DFT results

1. Nb₂NiSi₂ in Immm: HISS volume 13.9 Å³ per atom
2. Ag₂B₂SeTe₃ in C2, +3% biaxial strain in the (001) plane, other dimensions held: PBEsol (remark: doubtful) static dielectric constant 13.1
3. ZrCu₂Sn₂ in I4/mmm: PBEsol lowest optical phonon at the zone centre (negative if imaginary) 48.18 cm⁻¹
4. Na8SF6 in R-3, on the lattice of Ag8SF6: HSE06 (remark: without LO-TO splitting) highest zone-center phonon 323 cm⁻¹
5. Mg₃PdZn₂ in P4/mmm: r2SCAN+D3(BJ)+SOC volume 16.3 Å³ per atom
6. HfRuIrAl in F4̄3m: rev-vdW-DF2 formation energy -0.97 eV per atom
7. Ti₂V₂Au in I4/mmm: MACE-MPA-0 (machine-learned potential) elastic constant C44 26.78 GPa, Poisson's ratio (Hill average) 0.376, longitudinal speed of sound in a polycrystal 4.327 km/s, transverse speed of sound in a polycrystal 1.927 km/s, elastic Debye temperature 259.5 K
8. YInGe₂O₇ in C2: AM05 (remark: doubtful: it includes the strain energy of another functional's geometry) energy of mixing from In2Ge2O7 and Y2Ge2O7 in the C2/m structure -0.581 meV/atom
9. NaGaH₄ (sodium gallium hydride) in Cmcm: PBEsol volume 12.8 Å³ per atom; vs measured: volume 13.32 Å³/atom (diffraction)
10. AuIn in P2₁/m: rev-vdW-DF2 density of states within about 0.2 eV of the Fermi level 0.300 states/eV per atom, mean Fermi velocity 10.90 10⁵ m/s
11. K₂CaGe₂S₄ in C2/m: r2SCAN formation energy -1.20 eV per atom
12. LaAuIn₂Si in Imm2: WC density of states within about 0.2 eV of the Fermi level 0.303 states/eV per atom